Simulation summary

With GGA-PBEsol, we obtain for ordered Ga<sub>0.75</sub>In<sub>0.25</sub>P (space group R3m, No. 160) a cell volume per atom of 21.4 A^3/atom.
Calculations on HfGeO4 (space group Cmmm) with SevenNet-l3i5 (machine-learned potential) yield a bulk modulus K of 210 GPa. In the lab, HfGeO4 (I41/a) shows a bulk modulus of 242 GPa (high-pressure angle-dispersive powder X-ray diffraction).
Calculations on CdMg<sub>2</sub>O<sub>3</sub> (space group P3m1, No. 156) with RPBE yield a calculated minimum direct band gap of 1.096 eV.
With GFN1-xTB (tight binding), we obtain for ordered Sn<sub>0.375</sub>Si<sub>0.625</sub> (space group C2/c, No. 15) (uniaxial [100] strain of -3.6%, laterally clamped) an E<sub>strain</sub> of 13.60 meV per atom and an applied uniaxial stress (σ > 0 for tension) of -4.827 GPa.
With DFT-LDA, we obtain for Sr2ZrSnO6 (space group C2/m) a bulk modulus K of 170 GPa.
With GFN1-xTB (tight binding), we obtain for Ti<sub>4</sub>CN<sub>3</sub> (space group Cmmm, No. 65) (+3.6% uniaxial strain parallel to [001]) a cell volume per atom of 9.5 A^3/atom.
With DFT-LDA, we obtain for RuFe5Pt2 (space group Cmmm) (+2.25% shear strain between [100] and [010]) a density of states N(E) averaged over approximately E<sub>F</sub> ± 0.2 eV of 1.458 states/eV per atom, a spin polarisation in the vicinity of the Fermi level of -0.93 % and a maximum local spin moment of 2.651 Bohr magnetons.
Calculations on trigonal Se ((11-20) plane strained biaxially by +2%) with PBE+D3(BJ) yield a cell volume per atom of 25.0 A^3/atom. Experiment gives unstrained Se (P3121) a volume of 27.26 Å³/atom (diffraction).
With GGA-PBE, we obtain for Nb<sub>3</sub>Co<sub>8</sub>NiGa<sub>4</sub> (space group Pm-3m, No. 221) a maximum local spin moment of 0.940 Bohr magnetons.
With AM05, we obtain for CoCu (space group P3m1) (+1% biaxial strain in the (0001) plane) a magnetic moment per atom of 0.81 Bohr magnetons per atom.
Calculations on Al<sub>2</sub>GeSiO<sub>7</sub> (space group Cm, No. 8) ((001) plane strained biaxially by +0.5%) with SevenNet-0 (machine-learned potential) yield a cell volume per atom of 10.8 A^3/atom.
With PBEsol+D3(BJ), we obtain for NaSH (space group R3m, No. 160) a calculated band gap of 3.25 eV.
With r²SCAN, we obtain for MgSiSb<sub>2</sub> (space group R3m, No. 160) a density of states N(E) averaged over approximately E<sub>F</sub> ± 0.2 eV of 0.274 states/eV per atom and a mean Fermi velocity ⟨v<sub>F</sub>⟩ of 3.467 10⁵ m/s.
With GGA-PBEsol, we obtain for LaMnZn<sub>2</sub> (space group P4/mmm, No. 123) a cell volume per atom of 18.4 A^3/atom.
Calculations on TaGe (space group P6<sub>3</sub>/mmc, No. 194) with GGA-PBE yield a bulk modulus K of 114 GPa.
Calculations on W<sub>6</sub>FeNi (space group Pm-3, No. 200) with SevenNet-l3i5 (machine-learned potential) yield a bulk modulus K of 229 GPa.
With r²SCAN, we obtain for ordered Sc<sub>0.4</sub>In<sub>0.2</sub>Al<sub>0.4</sub>N (space group Immm, No. 71) (-1.5% uniaxial strain parallel to [100]) a cell volume per atom of 10.5 A^3/atom.
Calculations on ordered LiTa<sub>0.5</sub>Nb<sub>0.5</sub>O<sub>3</sub> (space group Amm2, No. 38) (external pressure of 10 GPa) with GGA-PBEsol yield a cell volume per atom of 12.4 A^3/atom.
Calculations on L12 ScAl<sub>3</sub> (space group Pm-3m, No. 221) with GGA-PBE yield a cell volume per atom of 17.3 A^3/atom.
With GGA-PBEsol, we obtain for PbCd<sub>6</sub>HgSe<sub>8</sub> (space group Pm, No. 6) ((001) plane strained biaxially by +1%) a cell parameter a of 7.595 Å, a lattice parameter b of 4.384 Å, a c lattice constant of 14.30 Å, a ρ of 5.979 g cm⁻³, an average distance from each atom to its closest neighbor of 2.661 Å and a shortest Se nearest-neighbour distance of 2.635 Å.
Calculations on rutile VO2 (space group P42/mnm) (-1.6% biaxial strain in the (100) plane) with r²SCAN yield a density of states N(E) averaged over approximately E<sub>F</sub> ± 0.2 eV of 0.418 states/eV per atom, a spin polarisation in the vicinity of the Fermi level of 99.99 % and a maximum local spin moment of 1.098 Bohr magnetons.
With GGA-PBEsol, we obtain for Ni<sub>3</sub>Ag<sub>3</sub>Sb<sub>2</sub> (space group P4mm, No. 99) a cell volume per atom of 15.6 A^3/atom.
With MACE-MPA-0 (machine-learned potential), we obtain for PtNiGeSi (space group P2<sub>1</sub>/m, No. 11) an E<sub>f</sub> of -0.49 eV/atom.
Calculations on InVO<sub>4</sub> (space group I4<sub>1</sub>/a, No. 88) with PW91 yield a calculated band gap of 1.53 eV.